Computed values

* tetragonal InLa2MgN in P4/mmm, no. 123: PBEsol softest optical mode frequency at q = 0 (negative if unstable) 59.31 cm-1, ab-plane electron-phonon resistivity at 300 K 47.51 μΩ-cm, ρph(300 K) along c 46.39 μΩ-cm, electron-phonon coupling parameter 0.304, electron MFP at 300 K 7.526 nm
* CdHgZn2S4 in P-42m: HSE06 calculated bandgap energy 1.99 eV
* orthorhombic Fe2Mn in Cmcm, no. 63, -1.2% isotropic strain within the (100) plane: LDA calculated bandgap energy 0.00 eV
* monoclinic ordered Si0.5Ge0.125Sn0.375 in P2, no. 3, [001] axis strained uniaxially by +1.2%: PET-MAD-S 1.6 (machine-learned potential) (remark: without LO-TO splitting) highest Γ-point phonon frequency 420 cm-1
* monoclinic Hf2ScLuGe8 in Cm, no. 8: r²SCAN formation enthalpy -0.55 eV atom⁻¹
* rhombohedral AlGa4N4Sb in R3m, no. 160: HSE06 calculated bandgap energy 0.00 eV
* monoclinic Ga4In2AsP3Sb2 in C2, no. 5: r²SCAN formation enthalpy -0.31 eV atom⁻¹
* cubic AlAgIrMg in F-43m, no. 216: PBEsol mean atomic volume 15.0 Å³/atom
* monoclinic HgAg2GeSe3Te in Cm, no. 8, at 3 GPa: PET-OMAD-S+D3(BJ) (machine-learned potential) softest optical mode frequency at q = 0 (negative if unstable) 21.33 cm-1
* hexagonal RuWSi2 in P-6m2, no. 187: PET-OMAD-S (machine-learned potential) formation enthalpy -0.32 eV atom⁻¹
* NbPt2 in Fd-3m, on the lattice of NbCo2: HSE06 softest optical mode frequency at q = 0 (negative if unstable) -101.8 cm-1
* Na2Li2SrP2 in R-3m: WC me* 0.38 m0
* tetragonal InMg2AgO4 in I-42m, no. 121: PBEsol formation enthalpy -1.73 eV atom⁻¹
* Zr2AuAl2 in P4/mbm: PET-OMat-S (machine-learned potential) formation enthalpy -0.59 eV atom⁻¹
* beta-GaS in P63/mmc, no. 194, [0001] axis strained uniaxially by +1.5%: r²SCAN+D3(BJ) mean atomic volume 21.7 Å³/atom; vs experimental value: unstrained GaS (P63/mmc): volume = 21.57 Å³/atom (diffraction)
* cubic CaMg3 in Pm-3m, no. 221, at the lattice parameters of Mg3Y: WC softest optical mode frequency at q = 0 (negative if unstable) 163.5 cm-1